Simulation summary

Q: What does SOGGA give for Mn6CN2 (space group P-31m) (at 15 GPa)?
A: The mean atomic volume is 8.8 Å^3/atom.

Task: estimate the r2SCAN meta-GGA result for Mg2Sn2PAs3 (space group P1).
Answer: mean atomic volume 26.9 Å^3/atom

Task: estimate the CHGNet 0.3.0 (machine-learned potential) result for orthorhombic RbKC2O2 (space group Cmcm).
Answer: mean atomic volume 17.8 Å^3/atom

Task: estimate the r2SCAN meta-GGA result for tetragonal Hf4PtPd (space group P4/mmm) (+0.75% biaxial strain in the (001) plane).
Answer: mean atomic volume 19.2 Å^3/atom

Q: What does SevenNet-0 (machine-learned potential) give for orthorhombic VFe2C (space group Pna21)?
A: The mean atomic volume is 10.0 Å^3/atom.

Q: What does PET-MAD-S 1.6 (machine-learned potential) give for trigonal InAl3Sb3As (space group P3m1)?
A: The mean atomic volume is 29.0 Å^3/atom.

Q: What does GGA-PBEsol give for Rb2SbSeCl5 (space group I4mm)?
A: The mean atomic volume is 29.4 Å^3/atom.

Task: estimate the DFT-LDA result for In3S4 (space group Cmmm).
Answer: mean atomic volume 22.0 Å^3/atom
In experiments on In3S4 (Fd-3m), the volume is 22.02 Å³/atom (diffraction).